Calculated properties

With LDA, we obtain for cubic GaAg2Sn (Fm-3m) (at p = 12 GPa) an atomic volume of 16.9 A^3/atom.
Calculations on hcp Ru with MS2 yield an atomic volume of 13.4 A^3/atom. Experiment gives it a volume of 13.57 Å³/atom (diffraction).